Calculated properties

orthorhombic lutetium rhodium oxide LuRhO3 [No. 62]; HSE; formation energy -2.32 eV/atom; vs experiment: formation enthalpy -2.45 eV per atom (at 298 K, by a solid-electrolyte electrochemical cell)
orthorhombic barium copper scandium telluride BaCuScTe3 [No. 63], wavelength: 405, thickness: 500, diameter: 20, bias: 1.2, gap: HSE06, bands: semilocal; HSE06, with r2SCAN's spin-orbit correction; computed band gap in the photodiode 0.71 eV
Cu2C6N5H4Br [Cc], (001) surface; r2SCAN+rVV10; surface energy 0.36 J/m2
Sc5AsSe4 [Immm], (010) surface; r²SCAN; work function 3.12 eV
CuGa3P2Se2 [P-4m2]; r²SCAN; hole mass in the heaviest direction 1.22 mₑ; holes' distance to the next band at their edge 0.00 eV; holes' least distance to the next band, among the states near their edge 0.00 eV; distance from the holes' edge to the other spin's 0.00 eV
double perovskite Sr2GdRuO6, temperature: 300, mass of: Sr, mass: 200.0; Boltzmann equation in r2SCAN, with Sr's mass set to 200 (remark: without scattering by spins); lattice thermal conductivity along b at 300 K by the Boltzmann equation in r2SCAN, with one element's mass changed 2.77 W/(m K); lattice thermal conductivity along c at 300 K by the Boltzmann equation in r2SCAN, with one element's mass changed 2.89 W/(m K)
orthorhombic MgSiN2 [Pna21], temperature: 300; Boltzmann equation in the hybrid HSE06; mean lattice thermal conductivity at 300 K by the Boltzmann equation in HSE06 58.05 W/(m K); lattice thermal conductivity in its worst direction at 300 K by the Boltzmann equation in HSE06 53.72 W/(m K); ratio of the best direction's lattice thermal conductivity to the worst's at 300 K by the Boltzmann equation in HSE06 1.14; mean width of the phonons, as a share of their frequency, at 300 K by the Boltzmann equation in HSE06 0.42 %; share of the lattice thermal conductivity that is tunnelling between modes at 300 K by the Boltzmann equation in HSE06 0.57 %; vs experiment: thermal conductivity 23 W/(m K) (polycrystal, 300 K)
tetragonal NaYMo2O8 (sodium yttrium double molybdate) [No. 82], (114) slab; r2SCAN+rVV10; surface energy 0.88 J/m2
scheelite-type sodium neodymium double tungstate [No. 82]; r²SCAN; shear modulus 35 GPa; Young's modulus 90 GPa
monoclinic strontium ruthenium oxide Sr3RuO6 [No. 14]; r²SCAN; volume 14.6 Å³/atom
monoclinic platinum vanadium oxide Pt4V2O9 [No. 15]; r2SCAN+U; free path beyond which half of the heat is carried at 300 K by the Boltzmann equation in r2SCAN+U 41.9 nm; share of the heat-carrying phonons' scattering that is by four-phonon collisions at 300 K by the Boltzmann equation in r2SCAN+U 6.9 %
cubic ScNi2Al intermetallic [No. 225]; r²SCAN; net magnetic moment 0.00 μB/atom